formula & symmetry & case & method & remark & result & experiment \\
\hline
Cd₆S₅Se & P1 & - & r2SCAN meta-GGA & - & lattice parameter a 4.197 angstrom; unit-cell parameter b 8.013 angstrom; unit-cell parameter c 9.969 angstrom; ρ 4.859 g/cc; nearest-neighbor distance averaged over all atoms 2.556 angstrom; mean nearest-neighbour (NN) distance of selenium for a coordination number of 4 2.636 angstrom & - \\
ordered Ga₀.₄Al₀.₆As₀.₄Sb₀.₄P₀.₂ & Cm & - & DFT-LDA & - & calculated E_gap 0.41 eV & - \\
NaTl-type LiGa & - & point defect V_Li[0], supercell size: 32 atoms & rev-vdW-DF2 & - & density of electronic states g(E) within roughly 0.4 eV on either side of the Fermi level 0.092 states/eV per atom & - \\
Sb₃AsSe₃ & R3m & point defect Se_Sb[0], supercell size: 28 atoms, reference: pure elements & SevenNet-l3i5 (machine-learned potential) & - & E_f 0.07 eV & - \\
calcium difluoride (CaF₂) & Fm3̄m & point defect V_Ca[0], supercell size: 24 atoms & GGA-PBEsol & - & average nearest-neighbor outward relaxation at the defect site 0.150 angstrom; greatest distance moved by any host atom 0.150 angstrom & - \\
ordered In₀.₅Ga₀.₅Se & Cm & - & PET-MAD-S 1.6+D3(BJ) (machine-learned potential) & - & volume per atom 26.9 Å³/atom & - \\
ordered In₀.₅Ga₀.₅P₀.₇₅As₀.₂₅ & R3m & point defect Cd_In (next to 4 P), substituted fraction x = 1/8 & GGA-PBEsol & - & lattice parameter a 4.011 angstrom; unit-cell parameter c 40.05 angstrom; avg. dopant–NN distance (4 neighbors) 2.496 angstrom; relative change in volume per atom -0.477 % & - \\
ordered Hf₀.₂₅Zr₀.₅Ti₀.₂₅O₂ & I4̄ & - & WC & doubtful: it includes the strain energy of another functional's geometry & energy of mixing ΔE_mix (reference states: HfZr₃O₈ and HfTi₃O₈, both in space group I4̄2m) -19.31 meV per atom & - \\
L11 PtCo & - & (112̄0)-oriented surface, thickness t = 5.4 Å & GGA-PBE & - & work function φ 4.87 eV & - \\
Ti₂CrN₃ & P3̄m1 & - & GGA-PBE & - & lattice parameter a 2.999 angstrom; unit-cell parameter c 7.181 angstrom & - \\
calcium metastannate (CaSnO₃) & R3̄ & (0001)-oriented surface, thickness t = 15.2 Å & GGA-PBEsol & - & electron affinity 1.34 eV & - \\
ordered YGa₀.₅In₀.₅N₂ & R3̄m & (112̄0)-oriented surface, thickness t = 8.4 Å & HSEsol & - & calculated min. direct gap 1.674 eV & - \\
Ni₂AlAs & Pmc2₁ & (010)-oriented surface, thickness t = 11.4 Å & optB88-vdW & doubtful: it includes the strain energy of another functional's geometry & surface energy γ 1.17 J/m2 & - \\
BaCdPbO₄ & I4mm & - & GGA-PBEsol & doubtful: it includes the strain energy of another functional's geometry & energy of mixing ΔE_mix (reference states: Ba₂PbO₄ and Cd₂PbO₄, both in space group I4/mmm) 30.99 meV per atom & - \\
Ti₃CN₂ & P3̄m1 & (101̄0)-oriented surface, thickness t = 10.5 Å & GGA-PBEsol & - & density of electronic states g(E) within roughly 0.2 eV on either side of the Fermi level 0.389 states/eV per atom & - \\
SrMgCuSb2 & P3m1 & (11-20) surface, 6.7 Å film & GGA-PBEsol & - & work function φ 3.52 eV & - \\
InGa2As3 & P3m1 & (11-20) surface, 6.3 Å film & GGA-PBE & - & IP 5.00 eV & - \\
Hg4Te3Se & P-43m & - & Stillinger-Weber (force field) & - & Hill-averaged shear modulus G_H 15.23 GPa; Hill-averaged Young's modulus 41.01 GPa; ω_max(Γ) of the simulation cell 198.0 1/cm; energy of mixing ΔE_mix (reference states: HgSe and HgTe, both in space group F4̄3m) 5.745 meV per atom; Hill-averaged Poisson ratio 0.346; polycrystalline longitudinal sound velocity 2.820 km/s & - \\
zirconium(IV) oxide (ZrO₂) & - & film, in (100) orientation,, t ≈ 9 Å, outermost Zr atoms replaced with Sn & BLYP & - & electron affinity 5.06 eV & - \\
gallium monoarsenide (GaAs) & - & - & GGA-PBE & - & Hill-averaged shear modulus G_H 40.15 GPa; Hill-averaged Young's modulus 98.86 GPa; elastic constant C11 99.64 GPa; elastic constant C12 42.15 GPa; elastic constant C44 50.22 GPa; Hill-averaged Poisson ratio 0.231 & shear modulus = 46.6 GPa, Young's modulus = 116 GPa, C11 = 119 GPa (300 K), C12 = 53.8 GPa (zinc blende, 300 K), C44 = 59.4 GPa (at room temperature, on a single crystal), Poisson's ratio = 0.24 \\
β-Cu2P2O7 & C2/m & (110) surface, 15.6 Å film & r2SCAN meta-GGA & - & IP 6.73 eV & - \\
ordered MgS₀.₈Te₀.₂ & R3̄m & (112̄0)-oriented surface, thickness t = 5.7 Å & GGA-PBEsol & - & calculated min. direct gap 0.165 eV & - \\
anticotunnite sodium monosulfide & - & point defect V_Na[0] (3-fold site), supercell size: 24 atoms & GGA-PBEsol & - & average nearest-neighbor outward relaxation at the defect site 0.164 angstrom; greatest distance moved by any host atom 0.262 angstrom & - \\
yttrium nickel borocarbide (YNi₂B₂C) & I4/mmm & (100)-oriented surface, thickness t = 7.1 Å & PET-OMat-S (machine-learned potential) & - & surface energy γ 2.05 J/m2 & - \\